r2SCAN+SOC predicts that Bi substituting for Ti in L12 TiAl3 in Pm-3m (1 in 8) has a density of states within about 0.4 eV of the Fermi level of 0.521 states/eV per atom.

vdW-DF-cx predicts that a Hg-on-In substitution in ordered In0.5Ga0.5Sb in C222, orthorhombic (substituted fraction x = 1/8) has a density of states within about 0.4 eV of the Fermi level of 0.392 states/eV per atom.

DFT-r2SCAN predicts that Fe5Co6Si in Immm, orthorhombic has a lowest optical phonon at the zone centre (negative if imaginary) of 154.2 cm⁻¹.

MACE-MPA-0 (machine-learned potential) gives InAu2SnBi in C2/m, monoclinic a bulk modulus of 51 GPa.

DFT-PBEsol predicts that the (100) face of ScRhSi3 in Cmmm, orthorhombic (5.9 Å slab) has a density of states within about 0.2 eV of the Fermi level of 0.690 states/eV per atom.

revM11 predicts that a Cu-on-Bi substitution (7-fold site) in beta-BiNbO4 (substituted fraction x = 1/4) has a calculated widest gap near the Fermi level of 7.474 eV and a calculated gap between filled and empty levels of 7.474 eV. Experiment gives BiNbO4 (P-1) an optical gap of 3.36 eV (at an unstated temperature, by diffuse reflectance, on a polycrystal).

rev-vdW-DF2 predicts that the (010) face of Sr2PdAuIn4 in Amm2, orthorhombic (6.8 Å slab) (remark: doubtful: it includes the strain energy of another functional's geometry) has a surface energy of 0.91 J/m².

DFT-r2SCAN predicts that a Mn-on-Ni substitution in Rh3NiZn4 in P4/mmm, tetragonal (substituted fraction x = 1/4) has a density of states within about 0.4 eV of the Fermi level of 0.515 states/eV per atom, a spin polarisation near the Fermi level of -6.66 %, a net spin moment of the cell of 4.383 μB and a largest spin moment on one atom of 3.995 μB.

TM gives the (001) surface of CoS2Cl2 in C2/m (13.9 Å film) (remark: doubtful: it includes the strain energy of another functional's geometry) a surface energy of 0.47 J/m².

DFT-PBEsol predicts that the (100) face of Rb2NiAs2 in Cmcm, orthorhombic (6.8 Å slab) has a surface energy of 0.22 J/m².

DFT-r2SCAN gives a neutral H interstitial in ZnGa5O8 in I-4m2 (28-atom cell) a largest shift of a host atom of 0.196 Å.

PBEsol+D3 predicts that a neutral vacant S site (site 2 of 4) in ordered Cd0.5Hg0.5S0.5Se0.5 in Cm, monoclinic (relative to the pure elements, supercell of 32 atoms) (remark: doubtful: it includes the strain energy of another functional's geometry) has a formation energy of 3.41 eV.

DFT-r2SCAN predicts that a Br-on-Cl substitution in Ag2ClF2 in Fddd, orthorhombic (substituted fraction x = 1/6) has a density of states within about 0.4 eV of the Fermi level of 0.507 states/eV per atom.

HISS predicts that the (010) surface of CdHg2Te3 in Cc (13.8 Å film) has an electron affinity of 4.20 eV.

BLYP gives the (110) face of Mg2Y3Ag in P4/mmm, tetragonal (5.2 Å slab) (remark: doubtful) a density of states within about 0.2 eV of the Fermi level of 1.352 states/eV per atom.

OFR2 predicts that a neutral N interstitial in Pd2Te3 in R-3, rhombohedral (calculated in a cell of 40 atoms) has a density of states within about 0.4 eV of the Fermi level of 0.502 states/eV per atom.